First-principles data

At the DFT (r2SCAN) level, tetragonal Mn4BaNaAs4 in P4/mmm shows a maximum atomic magnetic moment μ_max of 3.83 μB, a volume magnetization μ0M of 0.00 T, a Fermi-level spin polarization magnitude of 0.00 % and a min(E_non-FM) − EFM of -372 meV per magnetic atom.
According to r2SCAN+rVV10, monoclinic TcIn31Te16Se32 in Cm (remark: the magnetic order is undecided) has a maximum atomic magnetic moment μ_max of 2.56 μB, a volume magnetization μ0M of 0.02 T and a min(E_non-FM) − EFM of 0.0 meV per magnetic atom.
According to DFT (r2SCAN), cubic CoSi26C27 in F-43m has a maximum atomic magnetic moment μ_max of 2.61 μB and a volume magnetization μ0M of 0.10 T.
At the DFT (r2SCAN) level, Tl2NpF6 in Cmcm shows a maximum atomic magnetic moment μ_max of 2.57 μB, a volume magnetization μ0M of 0.00 T and a min(E_non-FM) − EFM of -2 meV per magnetic atom.
At the DFT (r2SCAN) level, La2Co2Ga in Immm shows a maximum atomic magnetic moment μ_max of 1.55 μB, a volume magnetization μ0M of 0.27 T, a Fermi-level spin polarization magnitude of 14 % and a min(E_non-FM) − EFM of 13 meV per magnetic atom.
According to DFT (r2SCAN), orthorhombic Ir5Mn in Cmmm has a maximum atomic magnetic moment μ_max of 3.40 μB, a volume magnetization μ0M of 0.29 T, a Fermi-level spin polarization magnitude of 20 % and a min(E_non-FM) − EFM of 76 meV per magnetic atom.
According to r2SCAN+rVV10, ZrV2Se4 in Cm has a maximum atomic magnetic moment μ_max of 2.25 μB, a volume magnetization μ0M of 0.00 T and a min(E_non-FM) − EFM of -139 meV per magnetic atom.
At the DFT (r2SCAN) level, Sr7NiRh8Te8O48 in P1 (remark: the magnetic order is undecided) shows a maximum atomic magnetic moment μ_max of 1.58 μB, a volume magnetization μ0M of 0.12 T and a min(E_non-FM) − EFM of 0.0 meV per magnetic atom.
At the r2SCAN+U level, MgMn3O4 in Pm-3m shows a maximum atomic magnetic moment μ_max of 4.22 μB, a volume magnetization μ0M of 0.00 T and a min(E_non-FM) − EFM of -73 meV per magnetic atom.
According to DFT (r2SCAN), TiCr3Al2C2 in P3m1 has a maximum atomic magnetic moment μ_max of 1.44 μB, a volume magnetization μ0M of 0.00 T, a Fermi-level spin polarization magnitude of 0.00 % and a min(E_non-FM) − EFM of -52 meV per magnetic atom.
According to r2SCAN+rVV10, monoclinic GdI3 in C2/m has a maximum atomic magnetic moment μ_max of 7.01 μB, a volume magnetization μ0M of 0.00 T and a min(E_non-FM) − EFM of -1 meV per magnetic atom.
According to r2SCAN+U, triclinic Cu20O40As7S in P1 (remark: the magnetic order is undecided) has a maximum atomic magnetic moment μ_max of 0.70 μB, a volume magnetization μ0M of 0.00 T, a Fermi-level spin polarization magnitude of 9 % and a min(E_non-FM) − EFM of -7 meV per magnetic atom.
According to DFT (r2SCAN), trigonal AlCrVC in P-3m1 has a maximum atomic magnetic moment μ_max of 1.33 μB, a volume magnetization μ0M of 0.00 T, a Fermi-level spin polarization magnitude of 0.00 % and a min(E_non-FM) − EFM of -120 meV per magnetic atom.
At the DFT (r2SCAN) level, monoclinic TiLa7Rb24Sb16O48 in C2/m (remark: the magnetic order is undecided) shows a maximum atomic magnetic moment μ_max of 0.71 μB and a volume magnetization μ0M of 0.01 T.
At the r2SCAN+U level, monoclinic Ni4Y7SbF32 in Cm (remark: the magnetic order is undecided) shows a maximum atomic magnetic moment μ_max of 1.74 μB, a volume magnetization μ0M of 0.00 T and a min(E_non-FM) − EFM of -1 meV per magnetic atom.
According to DFT (r2SCAN), tetragonal Ca5Ge3H in I4/mcm has a maximum atomic magnetic moment μ_max of 0.10 μB, a volume magnetization μ0M of 0.05 T, a Fermi-level spin polarization magnitude of 42 % and a min(E_non-FM) − EFM of 7 meV per magnetic atom.
According to r2SCAN+U, monoclinic CrRbF4 in C2/c has a maximum atomic magnetic moment μ_max of 2.37 μB, a volume magnetization μ0M of 0.00 T and a min(E_non-FM) − EFM of -7 meV per magnetic atom.
At the DFT (r2SCAN) level, rhombohedral Fe9Sc2Ho in R-3m (remark: 4f moments left out) shows a maximum atomic magnetic moment μ_max of 2.64 μB, a volume magnetization μ0M of 1.26 T, a Fermi-level spin polarization magnitude of 41 % and a min(E_non-FM) − EFM of 96 meV per magnetic atom.
According to r2SCAN+U, Ni8Sn7Si(BO3)16 in R-3 (remark: the magnetic order is undecided) has a maximum atomic magnetic moment μ_max of 1.74 μB, a volume magnetization μ0M of 0.00 T and a min(E_non-FM) − EFM of 0.0 meV per magnetic atom.
At the DFT (r2SCAN) level, monoclinic WInO4 in P2/c (remark: the magnetic order is undecided) shows a maximum atomic magnetic moment μ_max of 0.31 μB, a volume magnetization μ0M of 0.00 T, a Fermi-level spin polarization magnitude of 0.00 % and a min(E_non-FM) − EFM of -3 meV per magnetic atom.
At the DFT (r2SCAN) level, tetragonal Zn2Mn5Si in I4/mmm (remark: the magnetic order is undecided) shows a maximum atomic magnetic moment μ_max of 3.51 μB, a volume magnetization μ0M of 0.85 T, a Fermi-level spin polarization magnitude of 31 % and a min(E_non-FM) − EFM of -60 meV per magnetic atom.
According to r2SCAN+U, K2CeMnO4 in P2/c (remark: the magnetic order is undecided) has a maximum atomic magnetic moment μ_max of 4.29 μB, a volume magnetization μ0M of 0.00 T and a min(E_non-FM) − EFM of 0.0 meV per magnetic atom.
Experiment gives Mo2Cu3O9 (monoclinic P2_1/m, P21/m) an ordered moment of 0.5 μB (for Cu, 1.6 K, neutron powder diffraction). At the hybrid DFT (HSE06) level, triclinic Mo2Cu3O9 in P-1 shows a maximum atomic magnetic moment μ_max of 0.75 μB, a volume magnetization μ0M of 0.00 T and a min(E_non-FM) − EFM of -3 meV per magnetic atom.
At the hybrid DFT (HSE06) level, triclinic Ir2Ti6Sr7NaO24 in P1 shows a maximum atomic magnetic moment μ_max of 0.81 μB and a volume magnetization μ0M of 0.07 T.